hybrid DFT (HSE06) gives rhombohedral SnBa3S4O in R3m a calculated direct gap Eg,dir of 3.455 eV. DFT-PBEsol gives LaCuGe2Si in I4mm an E_f of -0.5 eV per atom. hybrid DFT (HSE06) predicts that tetragonal ZnAu4Li3 in P4/mmm has a DOS within ~0.2 eV of EF of 0.226 states/eV per atom. hybrid DFT (HSE06) gives tetragonal Al3V4 in I4/mmm a calculated energy gap of 0.0 eV. DFT (r2SCAN) gives SrMoO4 in R-3m a cell volume per atom of 12 Å3/atom. Measurements on SrMoO4 (I41/a) find a volume of 14.71 Å³/atom (diffraction). DFT (r2SCAN) predicts that Ca2Zn4S2TeSe3 in C2 has a lowest ω_opt(Γ) (< 0 if imaginary) of 51.48 cm^-1, a direction-averaged optical dielectric constant of 5.468 and a mean long-wavelength refractive index of 2.338. DD-r²SCANH gives Mg2Zn4Se4STe in P1 a calculated direct gap Eg,dir of 3.367 eV. PBEsol+D3(BJ) predicts that tetragonal Au2KRbC4 in I4/mmm has a direction-averaged optical dielectric constant of 3.982, a mean long-wavelength refractive index of 1.996 and a double refraction (ne − no) of 0.876.